MnFe6Ni (Pmm2) was studied in PBEsol, where its volume equals 10.9 Å³ per atom.

Within PET-OMAD-S (machine-learned potential), In7AsSb6 (I-4m2) is found to have a volume of 33.7 Å³ per atom.

CoSe2 (C2/m) was studied in r2SCAN, where its shortest distance from Se to its first shell of neighbours equals 2.332 Å and its longest distance from Se to its first shell of neighbours equals 2.579 Å.

SnSe (R-3m) was studied in rVV10, where its elastic constant C44 equals 16.47 GPa and its Poisson's ratio (Hill average) equals 0.259. Measurements on SnSe (Pnma) find a Poisson's ratio of 0.37 (ultrasonic pulse echo).

Within AM05, TiFeCoIn (F-43m) is found to have a volume of 13.2 Å³ per atom.

Sc3BiTe2 (Immm) was studied in r2SCAN, where its volume equals 26.1 Å³ per atom.

Within SCAN0, chalcopyrite CdGeP2 (I-42d) is found to have a volume of 22.1 Å³ per atom. As measured, it has a volume of 22.15 Å³/atom (diffraction).

Within r2SCAN, Ag2Au3In (C2) is found to have a formation energy of -0.12 eV per atom.

Within PBEsol, Mg4Pt2GaSn (P-6m2) is found to have a volume of 18.5 Å³ per atom.

Within rev-vdW-DF2, AgAlP2SeS5 (P1) is found to have a volume of 20.7 Å³ per atom.

SrCaTi4O10 (P1) (-3% (100) biaxial strain) was studied in PET-MAD-S 1.6 (machine-learned potential), where its energy relative to the unstrained cell equals 13.99 meV/atom and its mean in-plane stress, positive in tension equals -6.006 GPa.

Within SCAN, Zr2InN (P63/mmc) (remark: doubtful: it includes the strain energy of another functional's geometry) is found to have a formation energy of -1.28 eV per atom.

YScSe (P4/nmm) was studied in LDA, where its formation energy equals -1.21 eV per atom.

C14H24N2NiO15P4 (C2/c) (-1% (001) biaxial strain) was studied in r2SCAN, where its largest spin moment on one atom equals 1.687 μB.

Within HSE06, HfPd8 (I4/mmm) (+2% uniaxial deformation along [001]) is found to have a volume of 15.4 Å³ per atom.

Cu2CdHfSe4 (Aem2) was studied in r2SCAN, where its formation energy equals -0.66 eV per atom.